Simulation summary

Formula	Space group	Case	Method	Remark	Result	measured
AlGaN2	P3m1	P3m1 order with 12% unlike pairs	PET-MAD-S 1.6+D3(BJ) (machine-learned potential)	-	energy measured from that of the P3m1 ordering with an unlike-pair fraction of 25% 0.267 meV/atom	-
Mg₂SnHg₂S₅	#160	-	DFT (r2SCAN)	-	lattice parameter a 3.846 Å; lattice constant c 47.71 Å; crystal density 5.940 g/cm³; avg. NN distance r_NN 2.687 Å; minimum first-shell coordination distance d_min of S 2.614 Å; maximum first-shell bond length around sulfur 2.873 Å	-
Bi3Sb2Se	Immm	-	optB88-vdW	-	Debye temperature derived from elastic moduli 141.0 K	-
Ba₃Sc₂HfO₉	#164	(0001) in-plane biaxial strain of -0.5%	SevenNet-0 (machine-learned potential)	-	V/N 14.9 Å³/atom	-
BaScTi₂O₆	#123	-	TASK	-	N(E) within ~0.2 eV of E_F 0.352 states/eV per atom; spin polarization near the Fermi level 60.71 %; highest spin magnetic moment among all atomic sites 0.345 μ_B	-
In2Al4N5Sb	P3m1	-	hybrid DFT (HSE06)	-	computed band gap 0.00 eV	-
Zr3Pd2NiAl3	P-62m	-0.5% uniaxial strain along [11-20]	TPSS	-	N(E) within ~0.2 eV of E_F 0.503 states/eV per atom	-
Au₈Li	#139	-	WC	-	N(E) within ~0.2 eV of E_F 0.283 states/eV per atom	-
HfZr₂Ni₄Ge₄	#71	-0.5% uniaxial strain parallel to [100]	PET-OMat-S (machine-learned potential)	-	V/N 15.1 Å³/atom	-
FePt3Ni2	P-1	P-1 order	EAM (force field)	-	shear sound speed (polycrystalline) 1.728 km/s; Debye temperature derived from elastic moduli 249.3 K	-
ZrRuSi	P21/m	-	DFT (r2SCAN)	-	V/N 16.1 Å³/atom	ZrRuSi (P-62m): volume = 15.78 Å³/atom (diffraction)
BiRhF₆	#148	-	DFT-PBEsol	-	computed band gap 1.39 eV	-
Ti₄O₅	#87	+1% uniaxial strain parallel to [001]	PET-OMAD-S (machine-learned potential)	-	V/N 9.9 Å³/atom	-
PuSe₂	#129	-	hybrid DFT (HSE06)	-	net magnetic moment μ 1.66 μB per atom	-
Ag₂ZnSi₂	#12	-	vdW-DF2	doubtful: this method may have relaxed the cell to another structure than the given one	N(E) within ~0.2 eV of E_F 0.334 states/eV per atom	-
MnFeCo₂Pt₆	#11	-	DFT (r2SCAN)	not the ground state	V/N 14.2 Å³/atom	-
In2O3	C2/m	-	hybrid DFT (HSE06)	-	computed direct band gap 2.553 eV	In2O3 (cubic, Ia-3): band gap = 2.8 eV
Mg₃Zn₃S₄Se₂	#156	+2% uniaxial strain parallel to [11̄00]	DFT (r2SCAN)	-	V/N 22.3 Å³/atom	-
C18H14O2Se2	P-1	-1.5% biaxial strain in the (001) plane	r²SCAN+D4	doubtful	m_e* 1.24 mₑ	-
TaTiAl10	R-3	-	DFT (LDA)	-	N(E) within ~0.4 eV of E_F 0.458 states/eV per atom	-
BaCaSn2O6	P4/mmm	-	SevenNet-0 (machine-learned potential)	-	V/N 14.0 Å³/atom	-
ZrV₂S	#63	same cell size and shape as ZrTi₂S	DFT (r2SCAN)	-	bulk modulus B_0 107 GPa	-
bismuthinite (Bi₂S₃)	-	(100) in-plane biaxial strain of +1.5%	PET-OMAD-S+D3(BJ) (machine-learned potential)	-	total energy per atom referenced to zero strain 3.080 meV/atom; average in-plane stress (tensile positive) 1.404 GPa	-
C₁₄H₈CuP₆O₂	#2	under 3 GPa	HSE06+D3(BJ)	-	N(E) within ~0.4 eV of E_F 0.071 states/eV per atom	-
SnMg₇S₆Se₂	#156	-	r²SCANh	-	computed direct band gap 2.118 eV	-
Na₃Cu₃Sb₂Se₂S₆	#1	-	DFT-PBEsol	-	m_e* 0.16 mₑ	-
InYTe2	Cccm	-	DFT (r2SCAN)	-	crystal density 6.069 g/cm³; avg. NN distance r_NN 3.246 Å; lattice parameter a 3.890 Å; lattice constant b 16.50 Å; lattice constant c 7.825 Å; mean distance between the tellurium site and the 7 closest atoms 3.281 Å	-
Sr₂Ni₄Mg₃Zn₃	#191	-	DFT-PBEsol	-	V/N 18.0 Å³/atom	-
TiBrI₂	#40	-	vdW-DF-cx	doubtful: the k-mesh, or the interpolation on it, may be too coarse	net magnetic moment μ 0.12 μB per atom	-
CaMg₂S₃	#15	-	TASK	-	computed band gap 4.42 eV	-
Y₄PtNi₃	#139	-	SevenNet-l3i5 (machine-learned potential)	without LO-TO splitting	maximum zone-center phonon frequency (no LO-TO splitting) 195 cm⁻¹	-
Zn₇HgSe₇Te	#156	-	PET-OMat-S (machine-learned potential)	-	V/N 25.2 Å³/atom	-